First-principles data

## Cs2HfBr4F2 (space group #139)
r²SCAN+rVV10 results
crystallographic density D_x: 4.58 g/cc
ΔE vs. competing phases: 68 meV/atom
cohesive energy: 4.27 eV per atom

## BaMgF4 (barium magnesium tetrafluoride) (space group #36)
HSE results
heat of formation: -3.9 eV per atom

## NaYCl4 (space group #13)
HSE results
calculated lowest direct bandgap: 6.13 eV

## RbNaMoO4 (space group #143)
r²SCAN results
heat of formation: -2.2 eV per atom

## EuPtSi3 (space group #107)
GGA-PBE results
heat of formation: -0.8 eV per atom

## BeSiN2 (beryllium silicon nitride) (space group #26)
r²SCAN results
V/N: 8 Å^3/atom
observed: BeSiN2 (Pna21): volume = 8.36 Å³/atom (diffraction)

## TiVTe (space group #216)
GGA-PBE results
heat of formation: 0.2 eV per atom

## TaNi8 (space group I4/mmm)
r²SCAN results
V/N: 11 Å^3/atom

## RbLuMg3Se5 (space group R3m)
GW (G0W0 from r²SCAN) results
calculated band gap: 3.9 eV

## La4C2IBr4 (space group #71)
r²SCAN+rVV10 results
V/N: 28 Å^3/atom

## Cs4PtI2 (space group #227)
GGA-PBE results
crystallographic density D_x: 3.56 g/cc
cohesive energy: 2.42 eV per atom

## LiSr2TlGe2 (space group #26)
GGA-PBE results
heat of formation: -0.5 eV per atom

## A-type thulium sesquioxide
r²SCAN results
remark: 4f levels left out
calculated band gap: 4.9 eV
observed: Tm2O3 (Ia-3): band gap = 5.48 eV (optical spectra)

## Na2Li4CoO4 (space group #137)
r²SCAN results
calculated band gap: 1.4 eV

## La6Mn4P4O7 (space group #49)
r²SCAN results
heat of formation: -2.5 eV per atom

## Fe3Co3Si2 (space group #224)
r²SCAN results
heat of formation: -0.4 eV per atom